Computed values

PBE predicts that ZnCu2 (I4/mmm, no. 139) (+1% biaxial strain in the (001) plane) has a mean atomic volume of 13 Å³ per atom.
HSE06@PBE gives KBiF4 (R-3m, no. 166) a calculated band gap of 6.2 eV.
LDA predicts that ScInN2 (P4/mmm, no. 123) (+1.2% uniaxial strain along [110]) (remark: without LO-TO splitting) has a highest Γ-point phonon frequency of 530 cm⁻¹.
PBE predicts that RhNiAl2 (P4/mmm, no. 123) (+2.4% uniaxial strain along [001]) has a calculated band gap of 0.0 eV.
LAK gives NbW3S7Se (P3m1) (+1.6% uniaxial strain along [11-20]) a mean density of states in a window of roughly ±0.4 eV centred on E_F of 0.201 states/eV per atom.
PBEsol predicts that InGa2AlO6 (Cm, no. 8) has an electron effective mass of 0.26 mₑ.
r2SCAN predicts that HfZrO4 (C2/m, no. 12) has a mean atomic volume of 15 Å³ per atom.
PET-OMat-S+D3(BJ) (machine-learned potential) predicts that HfZr2SiO8 (C2/m, no. 12) (-3% uniaxial strain along [100]) has a mean atomic volume of 11 Å³ per atom.
PET-MAD-S 1.6 (machine-learned potential) gives ScTaP2 (P-3m1, no. 164) (+3% biaxial strain in the (0001) plane) a mean atomic volume of 18 Å³ per atom.
PET-MAD-S 1.6 (machine-learned potential) gives ScP2S4Cl (P4/mmm, no. 123) an E_f of -0.6 eV per atom.
r2SCAN predicts that VCuO4 (Imma) (+1% uniaxial strain along [001]) has a strain energy of 0.033 meV/atom and a uniaxial tensile stress (negative in compression) of 0.621 GPa.
PET-MAD-S 1.6 (machine-learned potential) predicts that CdBeSSe (Pmm2) has a frequency of the lowest Γ-point optical mode (negative values denote imaginary frequencies) of 86.31 cm⁻¹.
PBEsol gives TiMoCo (Ima2) (+2.4% biaxial strain in the (100) plane, other dimensions held) a mean nearest-neighbor separation of 2.500 Å, a minimum distance from Mo to its nearest neighbors of 2.550 Å and a largest Mo–ligand distance in the first coordination shell of 3.196 Å.
PBEsol gives HfSnO4 (Cmmm, no. 65) (+1% uniaxial strain along [001], other dimensions held) a calculated E_g^dir of 1.983 eV.
LDA gives Mo3IrO8 (R-3) (-1.6% biaxial strain in the (0001) plane) a net magnetization of 0.2 μ_B/atom.
PET-OMat-S (machine-learned potential) gives CdZn5S6 (P3m1, no. 156) an E_f of -0.8 eV per atom.
PBEsol gives Ta2NbWC4 (R3m, no. 160) (+3% shear strain between [1-100] and [11-20]) a mean density of states in a window of roughly ±0.2 eV centred on E_F of 0.347 states/eV per atom, a strain energy of 6.416 meV/atom and a shear stress of 6.399 GPa.
PET-OMat-S (machine-learned potential) predicts that In3Al2As5 (R3m, no. 160) has a mean atomic volume of 27 Å³ per atom.
PBE predicts that LuTiSi (P4/nmm, no. 129) has a mean density of states in a window of roughly ±0.2 eV centred on E_F of 0.892 states/eV per atom.
GFN1-xTB (tight binding) gives a sheet of WS2 (-1.5% biaxial strain in its plane) a frequency of the lowest Γ-point optical mode (negative values denote imaginary frequencies) of 313.1 cm⁻¹.
PBEsol gives Hf4Co7Ge6 (Im-3m, no. 229) (+2.4% biaxial strain in the (110) plane, other dimensions held) a strain energy of 21.35 meV/atom and an average of the two in-plane principal stresses (tension taken as positive) of 9.791 GPa.
SevenNet-l3i5 (machine-learned potential) gives Sr2ZrHfO6 (I4/m, no. 87) a mean atomic volume of 14 Å³ per atom.
PBE gives GeSiCSn (Cm, no. 8) (+1% uniaxial strain along [001]) a mean atomic volume of 19 Å³ per atom.
PBEsol gives SiC3 (P-4m2) (+4.5% biaxial strain in the (001) plane) a frequency of the lowest Γ-point optical mode (negative values denote imaginary frequencies) of 463.0 cm⁻¹, a one-third of the trace of the high-frequency dielectric tensor of 7.248 and a long-wavelength refractive index n_∞ averaged over polarisation directions of 2.692.
MACE-MPA-0 (machine-learned potential) gives GaAlSb2 (P3m1, no. 156) (+1% biaxial strain in the (11-20) plane) a frequency of the lowest Γ-point optical mode (negative values denote imaginary frequencies) of 51.08 cm⁻¹.
r2SCAN gives tetragonal ZrOS (P4/nmm) a frequency of the lowest Γ-point optical mode (negative values denote imaginary frequencies) of 166.3 cm⁻¹.
r2SCAN predicts that Cu4VMn3O8 (C2/m) has a net magnetization of 0.9 μ_B/atom.
PBE predicts that R8 Si (R-3) (remark: doubtful) has a θ_D from elastic constants of 608.9 K. Measurements on Si (diamond type, Fd-3m) find a Debye temperature of 625 K.
PBE gives HfO2 (P4_2/nmc, no. 137) (-1% uniaxial strain along [001]) a strain energy of 1.106 meV/atom and a uniaxial tensile stress (negative in compression) of -2.834 GPa.
B3LYP gives Ga2AlP2As (P3m1) a calculated E_g^dir of 2.424 eV.
PBE predicts that Cu2O (Pn-3m, no. 224) (+3% uniaxial strain along [111]) (remark: without LO-TO splitting) has a highest Γ-point phonon frequency of 624 cm⁻¹. As measured, unstrained Cu2O (cuprite, Pn-3m) has a highest zone-centre phonon of 605 cm⁻¹ (single crystal, infrared reflectance with Kramers-Kronig transformation).
PBE+D3(BJ) predicts that GaSb3Se3Te3 (Cm, no. 8) has a mean atomic volume of 30 Å³ per atom.